revPBE run on orthorhombic tridymite (SiO2) (C222_1, #20), +1.5% [010] uniaxial strain finished: theoretical smallest direct gap = 5.617 eV [experimental value: unstrained SiO2 (P42/mnm): optical gap = 8.75 eV (single crystal, 290 K, optical absorption threshold)]
r2SCAN+rVV10 run on WGeO4 (P2_13, #198) finished: theoretical smallest direct gap = 3.816 eV
DFT (PBE) run on rock-salt AgCl (Fm-3m) finished: theoretical smallest direct gap = 2.918 eV [experimental value: smallest direct gap = 5.1 eV (roughly, at an unstated temperature, from the absorption edge)]
DFT (PBE) run on Sn5SeTe4 (C2/m), on the lattice of Pb5SeTe4 finished: theoretical smallest direct gap = 0.168 eV
GW (G0W0 from PBEsol) run on In3AlP4 (P-43m), +2.4% biaxial strain in the (001) plane finished: theoretical smallest direct gap = 1.426 eV [experimental value: In3AlP4 (alloy, P63mc): band gap = 2.05 eV (nanostructure, 300 K, cathodoluminescence)]
hybrid DFT (HSE06) run on SiGe (Pmma, #51) finished: theoretical smallest direct gap = 1.230 eV
HSE06@PBE run on indium gallium phosphide InGaP2 (P3m1, #156), +1% [0001] uniaxial strain finished: theoretical smallest direct gap = 1.418 eV [experimental value: unstrained Ga0.5In0.5P (alloy, F-43m): band gap = 1.9 eV (298 K, direct, random alloy (disordered Ga/In))]
DFT (PBEsol) run on LuYSi2O7 (C2, #5), +2.25% [010] uniaxial strain finished: theoretical smallest direct gap = 4.736 eV
PBE0@PBE run on Zn3MgS2Se2 (P3m1, #156), +3% [1-100] uniaxial strain finished: theoretical smallest direct gap = 3.272 eV
DFT (r2SCAN) run on potassium scandium titanium oxide KScTi2O6 (Amm2, #38), cell parameters taken from KScZr2O6 finished: theoretical smallest direct gap = 3.175 eV
HSE06@PBE run on SbPO5 (Cc, #9), cell parameters taken from AsPO5 finished: theoretical smallest direct gap = 3.389 eV
HSE06@PBE run on Sn2GeSi7 (Cm, #8) finished: theoretical smallest direct gap = 1.126 eV
DFT (PBE) run on lead zirconium oxide PbZrO3 (I4/m, #87) finished: theoretical smallest direct gap = 2.463 eV
hybrid DFT (HSE06) run on gallium scandium nitride Ga2ScN3 (P6_3mc, #186) finished: theoretical smallest direct gap = 3.209 eV
DFT (PBEsol) run on 6H-SiC (P6_3mc, #186), P63mc starting geometry (form 2) finished: theoretical smallest direct gap = 3.027 eV [experimental value: SiC (cubic, F-43m): smallest direct gap = 6.0 eV (300 K)]
GW (G0W0 from PBEsol) run on SrTiO3 (Amm2), +2% biaxial strain in the (010) plane, other dimensions held finished: theoretical smallest direct gap = 4.355 eV [experimental value: unstrained SrTiO3 (Pm-3m): smallest direct gap = 3.74 eV (photoelectrolysis quantum efficiency)]
HSE06@PBE run on gallium aluminum arsenide Ga3AlAs4 (Pm, #6), (001) biaxial strain, ε∥ = +2%, ε⊥ = 0 finished: theoretical smallest direct gap = 1.174 eV [experimental value: Ga0.75Al0.25As (alloy, F-43m): band gap = 1.81 eV (film, 300 K, direct, reflectivity)]
DFT (LDA) run on WTe2, sheet finished: theoretical smallest direct gap = 1.241 eV
DFT (PBEsol) run on lithium strontium phosphide LiSrP (P-62m, #189), cell parameters taken from LiBaP finished: theoretical smallest direct gap = 1.324 eV
rVV10 run on calcium selenide CaSe2 (I4/mmm, #139), +1% [001] uniaxial strain (remark: doubtful: the gap is so narrow that the bands may be crossed or inverted) finished: theoretical smallest direct gap = 0.322 eV
DFT (PBEsol) run on potassium tantalum niobium oxide K2TaNbO6 (P4mm, #99) finished: theoretical smallest direct gap = 2.339 eV
TPSS run on wurtzite CuCl (P63mc), +0.5% biaxial strain in the (0001) plane finished: theoretical smallest direct gap = 0.731 eV [experimental value: unstrained CuCl (F-43m): band gap = 3.4 eV]
PBE0@PBE run on C5SnN8 (I-4, #82), P = 9 GPa finished: theoretical smallest direct gap = 3.065 eV
DFT (LDA) run on SnGe2SiO8 (C2/m, #12), under biaxial strain of -1.5% in the (001) plane finished: theoretical smallest direct gap = 2.443 eV
B3LYP run on scandium gallium aluminum nitride ScGaAl2N4 (P-42m, #111) finished: theoretical smallest direct gap = 5.226 eV
HSE06@PBE run on SbNbO4 (Pna2_1, #33), under biaxial strain of +0.5% in the (001) plane finished: theoretical smallest direct gap = 4.166 eV [experimental value: unstrained SbNbO4 (Pna21): band gap = 3.1 eV (powder)]
PBE0@PBE run on barium lead tin oxide BaPbSn2O6 (Pmm2, #25) finished: theoretical smallest direct gap = 4.109 eV
GW (G0W0 from PBE) run on Be2C (Fm-3m) finished: theoretical smallest direct gap = 5.285 eV
PBEsol0 run on titanium tin sulfide TiSnS4 (P-3m1, #164), under biaxial strain of +2.4% in the (0001) plane (remark: doubtful: the step to a band edge, which was taken from another method's bands, may not hold here) finished: theoretical smallest direct gap = 1.714 eV
HSE06@PBE run on Al4YBN6 (P3m1, #156) finished: theoretical smallest direct gap = 3.840 eV
DFT (r2SCAN) run on gallium indium oxide GaInO3 (R32, #155), +1.5% [0001] uniaxial strain finished: theoretical smallest direct gap = 2.409 eV [experimental value: unstrained GaInO3 (β-Ga2O3 type, C2/m): band gap = 3.3 eV (approximate)]
revPBE run on AlGa3P2As2 (P-4m2, #115) finished: theoretical smallest direct gap = 1.305 eV